Calculated properties

| crystal | space group | theory | remark | calculated energy gap [eV] | experiment |
|---|---|---|---|---|---|
| NdNi2Sb2 | P4/nmm | r2SCAN | 4f levels left out | 0.00 | - |
| Ba₂Mg₆Sn₃ | P6̄2m | r2SCAN | - | 0.00 | - |
| Ni₂O(SO₄) | C2/m | HSE06 | - | 4.01 | - |
| HgIn₄As₄Se | R3m | r2SCANh | - | 0.39 | - |
| phoenicochroite (Pb₂CrO₅) | - | HSE06 | - | 2.65 | Pb2CrO5 (C2/m): band gap 2.2 eV (film, spectral photoconductivity) |
| Mg32SnC15 | Im-3m | HSE06 | - | 0.81 | - |
| Ag₃Hg₂In₃Se₈ | P4̄ | HSE06 | - | 0.61 | - |
| Ag₈GeAs₇Se₁₆ | P1̄ | r2SCANh | - | 0.00 | - |